## Au₂PbPAs in Amm2
DFT-PBE results
density of electronic states g(E) within roughly 0.2 eV on either side of the Fermi level: 0.356 states/eV per atom

## TaNbC2 in P-6m2, on the lattice of TaNbN2
DFT-PBE results
density of electronic states g(E) within roughly 0.2 eV on either side of the Fermi level: 0.782 states/eV per atom

## PtSn4 in Ccce
rev-vdW-DF2 results
density of electronic states g(E) within roughly 0.2 eV on either side of the Fermi level: 0.372 states/eV per atom

## Mg2LaTaO6 in P4/mmm
DFT-PBEsol results
density of electronic states g(E) within roughly 0.2 eV on either side of the Fermi level: 0.226 states/eV per atom

## WNbAl₆ in P4/mmm
DFT-PBE results
density of electronic states g(E) within roughly 0.2 eV on either side of the Fermi level: 0.401 states/eV per atom

## Al₂NP in P-3m1
DFT (LDA) results
density of electronic states g(E) within roughly 0.2 eV on either side of the Fermi level: 0.293 states/eV per atom
average vF: 10.19 10⁵ m/s

## IrPtGeSi in Pm, biaxially strained by +1% in the (010) plane, cell otherwise fixed
DFT-PBE results
density of electronic states g(E) within roughly 0.2 eV on either side of the Fermi level: 0.171 states/eV per atom
strain energy: 3.759 meV/atom
avg. in-plane stress (+ = tension): 3.920 GPa

## Ta2W2HfC5 in C2, at 8 GPa
DFT-PBEsol results
density of electronic states g(E) within roughly 0.2 eV on either side of the Fermi level: 0.629 states/eV per atom

## rocksalt ZrN
DFT-PBE results
density of electronic states g(E) within roughly 0.2 eV on either side of the Fermi level: 0.339 states/eV per atom
average vF: 10.06 10⁵ m/s
Voigt–Reuss–Hill shear modulus: 151.9 GPa
E_Hill: 379.2 GPa
C11: 536.4 GPa
C12: 108.1 GPa
expt.: shear modulus = 160 GPa, Young's modulus = 510 GPa (fcc), C11 = 471 GPa (rock salt), C12 = 88 GPa (295 K, neutron scattering)

## PbSi₂CGe₂ in P3m1, using the HfSi₂CGe₂ cell parameters
DFT-PBEsol results
density of electronic states g(E) within roughly 0.2 eV on either side of the Fermi level: 0.267 states/eV per atom

## WTi3Si2V2 in Pm
revTPSS results
density of electronic states g(E) within roughly 0.2 eV on either side of the Fermi level: 1.119 states/eV per atom

## ZrSi4C3Ge2 in P3m1
DFT-PBE results
density of electronic states g(E) within roughly 0.2 eV on either side of the Fermi level: 0.290 states/eV per atom

## HfTiMo2 in P2/m
DFT-r2SCAN results
density of electronic states g(E) within roughly 0.2 eV on either side of the Fermi level: 1.043 states/eV per atom

## AlBNP in P-6m2
DFT (LDA) results
density of electronic states g(E) within roughly 0.2 eV on either side of the Fermi level: 0.245 states/eV per atom

## AgInS₂ in R-3m, using the AgBiS₂ cell parameters
DFT-PBEsol results
remark: doubtful
density of electronic states g(E) within roughly 0.2 eV on either side of the Fermi level: 0.122 states/eV per atom

## LiNiO2 in P4/mmm, +1.5% biaxial strain in the (110) plane
WC results
density of electronic states g(E) within roughly 0.2 eV on either side of the Fermi level: 0.737 states/eV per atom
average vF: 3.377 10⁵ m/s
maximum local spin moment: 0.000 μB